Within r2SCAN+rVV10, C2 Ti1 V1 (R-3m) (-3% biaxial strain in the (11-20) plane) is found to have a density of states within about 0.2 eV of the Fermi energy of 0.379 states/eV per atom and an average Fermi velocity of 4.417 10⁵ m/s.

Experiment gives O3 Sr1 Ti1 (cubic perovskite, Pm-3m) a smallest direct gap of 3.77 eV (single crystal, 300 K, spectroscopic ellipsometry). Within GW (G0W0@PBE), O3 Sr1 Ti1 (Amm2) is found to have a calculated direct band gap of 3.792 eV.

Within DFT-PBEsol, Cd1 Mg1 P4 Sn2 (I-4) (+2% biaxial strain in the (001) plane) is found to have an out-of-plane strain ε_⊥ for the (001) orientation of -2.481 %.

Within MACE-MPA-0 (machine-learned potential), Br6 Ce1 La1 (P-6) (+1.5% uniaxial strain along [0001]) is found to have an atomic volume of 31.7 Å³ per atom.

Within MACE-MPA-0 (machine-learned potential), Ag1 Cu1 In1 Pd1 (F-43m) is found to have an atomic volume of 16.6 Å³ per atom.

Within DFT-PBE, Sn (Pm-3m) is found to have a density of states within about 0.4 eV of the Fermi energy of 0.586 states/eV per atom.

Li2 Nb1 O6 Ta1 (R-3) was studied in DFT (LDA), where its atomic volume equals 10.3 Å³ per atom.

C1 Ca1 O3 (Pnma) was studied in SCAN (remark: doubtful), where its hole effective mass (harmonic mean over directions) equals 2.911 m₀.

S2 Sn1 (I-42d) was studied in DFT-PBEsol (remark: doubtful), where its VRH Poisson's ratio equals 0.254.

Within DFT-PBEsol, Mo2 N3 V1 (P63/mmc) is found to have a calculated band gap E_g of 0.00 eV.

Ge1 Pb2 (P-3m1) was studied in DFT-r2SCAN, where its density of states within about 0.2 eV of the Fermi energy equals 0.206 states/eV per atom.

A 2D sheet of Bi1 Sb2 Sc1 Te6 was studied in DFT (LDA) (remark: doubtful), where its conduction band minimum below the vacuum level equals 4.26 eV.

Bi1 K3 (Fm-3m) (at 2 GPa) was studied in DFT-PBEsol (remark: doubtful), where its hole effective mass (harmonic mean over directions) equals 0.332 m₀.

Within MACE-MPA-0 (machine-learned potential), C5 Si4 Sn1 (Imm2) (+0.5% biaxial strain in the (001) plane) is found to have an energy relative to the unstrained structure of 0.582 meV/atom and an average in-plane stress (σ_xx + σ_yy)/2 (tensile > 0) of 1.610 GPa.

Within DFT-PBEsol, cubic Sr2MgWO6 is found to have a density ρ of 6.461 g/cm3, an average nearest-neighbor distance ⟨d_NN⟩ of 2.102 angstrom, an a-axis lattice constant of 7.899 angstrom and a shortest W–X distance (X any atom) of 1.915 angstrom.

Within SevenNet-0 (machine-learned potential), Al2 La1 O6 Y1 (I-42m) (+1.5% biaxial strain in the (001) plane) is found to have an atomic volume of 10.9 Å³ per atom.

CsCl-type BeNi was studied in DFT-PBEsol, where its atomic volume equals 8.6 Å³ per atom.

Hg2 Se2 Sn1 Te1 (Imm2) (on the lattice of Pb2SnSe2Te) was studied in DFT-PBE, where its density of states within about 0.2 eV of the Fermi energy equals 0.357 states/eV per atom.

Within DFT-PBEsol, Al1 B1 In2 N4 (I-4) is found to have a CBM effective mass of 0.21 m₀.

Within MACE-MPA-0 (machine-learned potential), Al1 Mo1 (R-3m) is found to have a c11 of 213.4 GPa, a c12 of 214.9 GPa, a c13 of 76.98 GPa, a c33 of 313.8 GPa and a c44 of 37.83 GPa.

A 2D sheet of In4 S3 Te1 (+1% biaxial strain in its plane) was studied in GLLB-SC, where its calculated direct band gap equals 2.991 eV.

Hf2 N4 Nb1 V1 (C2/m) was studied in DFT-PBEsol, where its ΔH_f equals -1.50 eV/atom.

Experiment gives unstrained La1 Sb2 (Cmce) a band gap of 0 eV (a metal, no gap). Within DFT-PBEsol, La1 Sb2 (Cmcm) (-0.5% biaxial strain in the (001) plane) is found to have a calculated band gap E_g of 0.00 eV.

Fe4 O3 S3 (R32) was studied in DFT-PBE (remark: not the ground state; doubtful: the run may have ended in a false, metastable or unconverged electronic or spin state), where its net magnetic moment μ equals 1.01 Bohr magnetons per atom.

Hf1 S6 Zr2 (P-3m1) (+0.75% shear strain between [1-100] and [11-20]) was studied in r2SCAN+D3(BJ) (remark: doubtful), where its CBM effective mass equals 0.67 m₀.

Within PBE+D3(BJ), Al1 B1 N1 Sb1 (Pmm2) is found to have an atomic volume of 15.6 Å³ per atom.

Within GFN1-xTB (tight binding), wurtzite AlP (P63mc) is found to have an arithmetic mean of the Voigt and Reuss shear moduli of 37.04 GPa, a Hill-averaged Young's modulus of 94.19 GPa, a c11 of 122.6 GPa, a c12 of 48.26 GPa, a c13 of 33.94 GPa and a c33 of 140.7 GPa.

Al1 In1 N6 Sb4 (P3m1) (on the lattice of InGa4AlN6) was studied in DFT-PBEsol, where its density of states within about 0.4 eV of the Fermi energy equals 0.221 states/eV per atom.

Within DFT (LDA), Ga1 O6 Sr2 Ta1 (P4/mcc) (remark: doubtful: it includes the strain energy of another functional's geometry) is found to have a ΔH_f of -3.12 eV/atom.

Within PET-OMat-S (machine-learned potential), Al1 As3 Ga1 In1 (Imm2) is found to have an atomic volume of 25.5 Å³ per atom.

Within DFT-PBEsol, Mo1 O6 Re1 (P4mm) is found to have a c33 of 343.4 GPa, a c44 of 63.86 GPa, a VRH Poisson's ratio of 0.295, a polycrystalline longitudinal elastic wave velocity v_l of 7.848 km s⁻¹, a S-wave velocity of the polycrystalline material of 4.230 km s⁻¹ and a Debye characteristic temperature from elastic data of 590.4 K.

Within SCAN, Al1 C1 N4 Ti4 (R3m) is found to have an atomic volume of 9.5 Å³ per atom.